Crystal  Symmetry  Theory  Volume [Å³ per atom]  experiment
ordered W0.5Mo0.5GeSi  #65  PET-MAD-S 1.6 (machine-learned potential)  14.2  -
Cs4GaB3Se12  P1  SevenNet-0 (machine-learned potential)  32.3  -
InN  F-43m  PBE+D2  15.5  InN (P63mc): volume 15.39 Å³/atom (diffraction)
ordered ZnSe0.5Te0.5  #156  Stillinger-Weber (force field)  25.6  -
Hg4SeSTe2  Pm  LDA  30.0  -
Mo3Re  #223  RPBE  16.0  -
BaPtSb  P-6m2  PBE  31.0  -
hcp aluminum  -  MEAM (force field)  16.7  Al (Fm-3m): volume 16.60 Å³/atom (diffraction)
ZrNb3C4  #166  PBEsol  11.4  -
ordered InSb0.125P0.125As0.75  #8  PET-MAD-S 1.6 (machine-learned potential)  28.8  -
Ga6As3PSb2  #1  PBEsol  24.0  -
ordered Cd0.5Zn0.25Hg0.25Te  #8  vdW-DF-C09  32.4  -
PtCuSn2  #164  PET-MAD-S 1.6 (machine-learned potential)  19.7  -
PdInSn  P3m1  MACE-MPA-0 (machine-learned potential)  22.3  -
Co3Al2Fe  #164  PET-OMat-S (machine-learned potential)  11.6  -
Ti2GeO6  #5  PBE  18.2  -
ζ-Nb4C3  -  r2SCAN  12.5  -
Hf3VN4  #65  PBEsol  10.8  -
ordered Sn0.5Si0.5C  #115  LDA  12.4  -
Cs2PdI2Br4  I4/mmm  PBEsol  34.3  volume 36.38 Å³/atom (diffraction)
rhombohedral bismuth triiodide  -  LDA  40.4  volume 42.23 Å³/atom (diffraction)
YMn6Sn2Ge4  #187  TPSS  15.1  -
wurtzite CdTe  P63mc  MACE-MPA-0 (machine-learned potential)  36.9  CdTe (F-43m): volume 34.01 Å³/atom (diffraction)
SnSiGeO6  #1  MACE-MPA-0 (machine-learned potential)  15.3  -
barium zirconate  #140  LDA  14.3  BaZrO3 (Pm-3m): volume 14.73 Å³/atom (diffraction)
MgYAg  #189  MACE-MPA-0 (machine-learned potential)  23.9  volume 23.37 Å³/atom (diffraction)
CdAlGaSe4  #5  PBEsol  25.3  -
GaBAsN  #8  MACE-MPA-0 (machine-learned potential)  13.4  -
monoclinic ZrO2  P21/c  CHGNet 0.3.0 (machine-learned potential)  12.3  volume 11.72 Å³/atom (diffraction)
ordered Al0.5Ga0.5N  #8  PBE  11.2  -
nickel(II) sulfide  #225  PET-OMat-S (machine-learned potential)  13.2  NiS (R3m): volume 14.02 Å³/atom (diffraction)
ordered Zn0.25Cd0.75Se  #121  PBE+D3(BJ)  23.4  -